Computed values

| formula | symmetry | system | method | remark | result | lab value |
|---|---|---|---|---|---|---|
| Ta6AlGa | P-4m2 | - | MS-PBEl | - | density of states within about 0.4 eV of the Fermi energy 1.129 states/eV per atom | - |
| lutetium dodecaboride | Fm-3m | - | PBEsol+D3(BJ)-ATM | - | cell volume per atom 7.7 Å³/atom | - |
| Cs3PSeS2 | Cc | - | r²SCAN | doubtful | hole conductivity effective mass (directional harmonic mean) 2.359 mₑ | - |
| VMnPt4Al2 | P4mm | applied [100]–[001] shear of +0.75% | PBEsol+DMFT | - | largest paramagnetic-state d-shell local moment at long times 3.615 μ_B; largest equal-time local magnetic moment of any d shell 3.754 μ_B | - |
| tantalum disilicide | Cmcm | - | DFT-LDA | - | cell volume per atom 14.6 Å³/atom | TaSi2 (P6422): volume 14.47 Å³/atom (diffraction) |
| HgSnSeTe | P63mc | - | HSE | - | calculated Eg (direct) 0.712 eV; median photon energy of the optical transitions 3.311 eV | - |
| Mo8Pd | I4/mmm | - | DFT-LDA | doubtful: it includes the strain energy of another functional's geometry | heat of formation 0.12 eV atom⁻¹ | - |
| β-mercury sulfide | - | - | PET-OMat-S+D3(BJ) (machine-learned potential) | - | heat of formation -0.19 eV atom⁻¹ | formation enthalpy -54.01 kJ/mol (black, 298 K) |
| KNaBeGeCl6 | R3 | ε_biax = +1% in the (0001) plane | r²SCAN | - | effective mass of electrons 1.53 mₑ | - |
| LaPtAsO | P4/nmm | - | MACE-MPA-0 (machine-learned potential) | - | wavenumber of the lowest-lying optical phonon at the Brillouin zone centre (negative if imaginary) 57.72 1/cm | - |
| ZrPd7 | Fm-3m | pressure: 3 GPa | r²SCAN | - | a-axis lattice constant 7.879 Å; ρ 11.35 g/cc; average nearest-neighbor distance ⟨dNN⟩ 2.786 Å; mean bond length between the Zr site and its 12 nearest neighbours 2.786 Å | - |
| ZnWS4 | P2/c | - | PET-OMAD-S (machine-learned potential) | - | wavenumber of the lowest-lying optical phonon at the Brillouin zone centre (negative if imaginary) 30.38 1/cm | - |
| BaSr3O8 | Fmmm | uniaxial [001] strain of -2% | vdW-DF | - | strain energy Es 4.351 meV per atom; uniaxial tensile stress (negative in compression) -3.652 GPa | - |
| Nb2MoO8 | Cmm2 | at the lattice parameters of V2MoO8 | PBEsol0 | - | onset energy of strong light absorption (abs. coeff. 10/μm) 4.663 eV; reflectance at 589 nm 13.93 %; real part of the complex refractive index at 589 nm 2.191; optical extinction coefficient at a wavelength of 589 nm 0.000; real part of the complex refractive index at 193 nm 2.922; optical extinction coefficient at a wavelength of 193 nm 0.914 | - |
| Ru6Al5Ge | Cmmm | - | PET-MAD-S 1.6 (machine-learned potential) | - | Voigt–Reuss–Hill shear modulus 112.5 GPa; modulus of elasticity (Hill average) 284.9 GPa; Poisson's ratio (Voigt–Reuss–Hill average) 0.266; longitudinal sound velocity vl (polycrystalline) 6.442 km s⁻¹; polycrystalline transverse sound velocity 3.638 km s⁻¹; Debye temperature from elastic constants 509.1 K | - |
| Zn2GaMg | Pmma | - | MS-PBEl | - | density of states within about 0.2 eV of the Fermi energy 0.302 states/eV per atom | - |
| Ta2IrAl5 | C2/m | - | GGA-PBEsol | without LO-TO splitting | highest Γ-point phonon frequency 383 1/cm | - |
| Rh2Al2Sn | P-3m1 | at the lattice parameters of Rh2In2Sn | r²SCAN | - | average nearest-neighbor distance ⟨dNN⟩ 2.630 Å; mean bond length between the Al site and its 11 nearest neighbours 2.975 Å | - |
| A15 Zr3Sn | - | - | r²SCAN | - | density of states within about 0.2 eV of the Fermi energy 1.332 states/eV per atom; Voigt–Reuss–Hill shear modulus 43.90 GPa; modulus of elasticity (Hill average) 115.7 GPa; elastic tensor component C11 192.2 GPa; elastic tensor component C12 63.13 GPa; elastic tensor component C44 33.76 GPa | - |
| CsYMnCl6 | P-31m | - | PET-OMat-S (machine-learned potential) | - | cell volume per atom 35.1 Å³/atom | - |
| Ti3NbAl8 | Cm | - | rMS-RPBEl | doubtful: it includes the strain energy of another functional's geometry | heat of formation -0.41 eV atom⁻¹ | - |
| Al2B6N5P3 | P3m1 | uniaxial [1-100] strain of +2% | HSE | - | calculated Eg (direct) 1.657 eV; median photon energy of the optical transitions 8.346 eV | - |
| CaIrNi | Imma | - | PBEsol+DMFT | - | largest paramagnetic-state d-shell local moment at long times 0.149 μ_B; largest equal-time local magnetic moment of any d shell 0.994 μ_B; effective mass enhancement 1.356 | - |
| Ba2PtCu | R3m | ε_biax = -1.5% in the (0001) plane | DFT-LDA | - | cell volume per atom 32.6 Å³/atom | - |